First-principles data

| Formula | Symmetry | Case | Method | Remark | Result | expt. |
|---|---|---|---|---|---|---|
| MnFeNi2P2 | Pmn21, No. 31 | - | PET-OMat-S (machine-learned potential) | - | volume 11.2 Å³/atom | - |
| Ti2CS2 | I4/mmm, No. 139 | sheared by +1.12% between the [110] and [001] axes | r2SCAN+rVV10 | - | density of states within about 0.2 eV of the Fermi level 0.238 states/eV per atom; energy relative to the unstrained cell 0.094 meV/atom; shear stress 0.149 GPa | - |
| In2SbAs | P-4m2 | +3% biaxial strain in the (001) plane, other dimensions held | PBE | - | mean distance to the nearest neighbour 2.806 Å; shortest distance from Sb to its first shell of neighbours 2.893 Å; longest distance from Sb to its first shell of neighbours 2.893 Å | - |
| MoReSe4 | P-6m2, No. 187 | at 1 GPa | optB88-vdW | - | density of states within about 0.2 eV of the Fermi level 0.670 states/eV per atom | - |
| HfZrNb2N4 | P2/m, No. 10 | - | PBEsol | - | volume 11.0 Å³/atom | - |
| quartz (SiO2) | P3121, No. 152 | biaxially strained by -1% in the (0001) plane | PBEsol | - | strain normal to the (0001) plane 0.189 % | - |
| MgTiO3 | C2/m, No. 12 | biaxially strained by +2% in the (001) plane | rigid-ion Morse (force field) | - | energy relative to the unstrained cell 5.491 meV/atom; mean in-plane stress, positive in tension 4.048 GPa | - |
| Ca4SnAs | I4mm | - | PBEsol | - | theoretical band gap 0.00 eV | - |
| CoPd | R-3m, No. 166 | - | PBE | - | volume 13.4 Å³/atom | - |
| Rb4FeSbCl12 | P4/mmm, No. 123 | -3% biaxial strain in (001), no Poisson relaxation | PBE | - | density of states within about 0.4 eV of the Fermi level 0.212 states/eV per atom; spin polarisation near the Fermi level 30.36 %; largest spin moment on one atom 3.840 μB; energy relative to the unstrained cell 5.193 meV/atom; mean in-plane stress, positive in tension -0.782 GPa | - |
| Mg2ZnCl6 | C2/m | +1% biaxial strain in the (001) plane | PBE+D3(BJ) | - | longest distance from Cl to its first shell of neighbours 2.508 Å | - |
| Mn2SeTe | C222, No. 21 | +2% uniaxial deformation along [001] | PBE | - | net magnetic moment 0.00 μB/atom | - |
| La2Ag4MgTl | P4/mmm, No. 123 | - | r2SCAN | - | density of states within about 0.2 eV of the Fermi level 0.690 states/eV per atom | - |
| InSb3Se4Te2 | R3m, No. 160 | - | PBE+D3(BJ) | - | formation energy -0.29 eV/atom | - |
| Ru2CuAl6 | C2/m, No. 12 | at 10 GPa | PET-OMAD-S (machine-learned potential) | - | volume 13.0 Å³/atom | - |
| MgSiN2 | R3m | - | GW (G₀W₀@PBEsol) | - | theoretical smallest direct gap 3.141 eV | MgSiN2 (Pna21): smallest direct gap 6.35 eV (film, optical transmittance) |
| Hf2Nb2CrN5 | I4/mmm, No. 139 | - | PBE | - | net magnetic moment 0.22 μB/atom | - |
| MgZnSe2 | P3m1, No. 156 | - | PBEsol | - | theoretical smallest direct gap 1.571 eV | - |
| TaW5CN5 | P3m1, No. 156 | lattice fixed to that of TaNb5CN5 | LDA | - | density of states within about 0.4 eV of the Fermi level 0.527 states/eV per atom | - |
| La2Y2N3F3 | Pm, No. 6 | +1.6% [001] uniaxial strain, lateral dimensions fixed | PBE | - | mean electron effective mass 0.57 m_e | - |
| Sc8P3I3 | C2/m, No. 12 | - | SevenNet-0 (machine-learned potential) | - | lowest optical phonon at the zone centre (negative if imaginary) 50.73 cm⁻¹ | - |
| α-CsPbI3 | Pm-3m | - | PET-MAD-S 1.6 (machine-learned potential) | - | shear modulus (Hill average) 7.17 GPa; Young's modulus (Hill average) 18.64 GPa; elastic constant C11 37.37 GPa; elastic constant C12 4.51 GPa; elastic constant C44 3.80 GPa; Poisson's ratio (Hill average) 0.299 | - |
| ThNiSn | F-43m | - | PBEsol | - | Poisson's ratio (Hill average) 0.294; longitudinal speed of sound in a polycrystal 4.252 km/s; transverse speed of sound in a polycrystal 2.295 km/s; elastic Debye temperature 268.8 K | - |
| Zn3SSeTe | Cm, No. 8 | -0.8% uniaxial deformation along [010] | PBE | - | volume 24.0 Å³/atom | - |
| AuGaCl4 | C2/m, No. 12 | at 2 GPa | PET-OMat-S+D3(BJ) (machine-learned potential) | - | volume 22.4 Å³/atom | - |
| TaNbNi6 | Pmm2, No. 25 | biaxially strained by +0.75% in the (100) plane | PBE | - | volume 12.5 Å³/atom | - |
| CrVO4 | P-421m, No. 113 | biaxially strained by +2.4% in the (100) plane | PBEsol+U | - | largest spin moment on one atom 2.813 μB | unstrained CrVO4 (Cmcm): ordered moment 2.1 μB (powder, for Cr, 4.2 K, low-resolution neutron diffraction) |
| Sr2AgAuSb2 | P-6m2, No. 187 | - | optB88-vdW | doubtful: it includes the strain energy of another functional's geometry | formation energy -0.85 eV/atom | - |
| HfZr2TiO8 | P-4m2, No. 115 | at 16 GPa | HSE06 | - | theoretical smallest direct gap 3.960 eV | - |
| Zr3Mn8Si | P3m1 | no spin | rSCAN | - | theoretical band gap 0.00 eV | - |
| NiAgSi4 | P4/mmm, No. 123 | biaxially strained by -3% in the (001) plane | PBEsol | - | strain normal to the (001) plane 4.957 % | - |
| Zr5CN4 | C2/m, No. 12 | biaxially strained by +0.8% in the (100) plane | PET-OMat-S (machine-learned potential) | - | energy relative to the unstrained cell 2.239 meV/atom; mean in-plane stress, positive in tension 3.571 GPa | - |